Computed values

r2SCAN meta-GGA predicts that a sheet of Zr$_2$SSe$_3$ (fixed Mo$_2$SSe$_3$ cell) (remark: doubtful) has a D(E) averaged from about 0.2 eV below to about 0.2 eV above E$_F$ of 0.328 states/eV per atom. PET-OMat-S (machine-learned potential) gives ZrTi$_2$N$_3$ (#71) a volume per atom of 10.6 Å3/atom. PBE+U predicts that Cu$_2$ScAlO$_4$ (#164) has a volume per atom of 11.8 Å3/atom. PET-MAD-S 1.6 (machine-learned potential) gives B1 ScN (+3% (111) biaxial strain, out-of-plane dimension fixed) (remark: without LO-TO splitting) an ω$_{max}$(Γ) of 306 cm⁻¹. In the lab, ScN (Fm-3m) shows a highest zone-centre phonon of 340.7 cm⁻¹ (film, spectroscopic ellipsometry). rev-vdW-DF2 gives Sn$_6$C$_5$Ge (#156) (remark: doubtful) a D(E) averaged from about 0.4 eV below to about 0.4 eV above E$_F$ of 0.180 states/eV per atom. DFT (PBE) gives KLaInTaO$_6$ (#99) a volume per atom of 14.1 Å3/atom. GFN1-xTB (tight binding) gives a sheet of NbW$_2$S$_6$ (biaxial in-plane strain ε = -2%) a D(E) averaged from about 0.2 eV below to about 0.2 eV above E$_F$ of 0.627 states/eV per atom, an energy difference ΔE with respect to the unstrained lattice of 8.352 meV atom⁻¹ and a mean in-plane stress (σ$_{xx}$ + σ$_{yy}$)/2 (negative in compression) of -2.352 N/m. DFT (PBE) predicts that Al$_2$S$_3$ (#169) (under 2 GPa pressure) has a calculated band-gap energy of 2.93 eV. Experiment gives Al2S3 (P61) at ambient pressure a band gap of 4.1 eV. optB88-vdW gives CdO (#225) a bulk modulus B$_0$ of 136 GPa. In the lab, it shows a bulk modulus of 140 GPa. DFT (PBEsol) predicts that a sheet of Pd$_5$AlI$_2$ (uniaxially strained in-plane by +1.5%, normal to a shortest lattice vector) (remark: without LO-TO splitting) has an ω$_{max}$(Γ) of 266 cm⁻¹. DFT (PBE) gives a sheet of InS (uniaxially strained in-plane by +1.5%, normal to a shortest lattice vector) an energy difference ΔE with respect to the unstrained lattice of 1.190 meV atom⁻¹ and a 2D uniaxial stress σ (positive in tension) of 0.781 N/m. B3LYP gives RbCdScN$_2$ (#115) a calculated band-gap energy of 1.57 eV. PBE+D3(BJ) predicts that Sn$_3$SSe$_5$ (#146) (-0.75% (0001) biaxial strain) has a harmonic average of the effective mass of holes over crystal directions of 0.605 m₀, an energy difference ΔE with respect to the unstrained lattice of 1.062 meV atom⁻¹ and an average in-plane normal stress (+ tensile, − compressive) of -0.903 GPa. DFT (PBEsol) gives VMoN$_2$ (#123) (fixed TiMoN$_2$ cell) a D(E) averaged from about 0.2 eV below to about 0.2 eV above E$_F$ of 0.851 states/eV per atom, a mean Fermi speed of 3.747 10⁵ m/s, a spin polarization around the Fermi energy of 17.17 % and a largest local spin magnetic moment μ$_{spin}$ of 0.550 Bohr magnetons. WC gives CdTaO$_3$ (#221) a calculated band-gap energy of 0.00 eV. DFT (PBE) gives HfZrO$_4$ (#115) (ε_[100] = -1%, uniaxial) a volume per atom of 11.4 Å3/atom.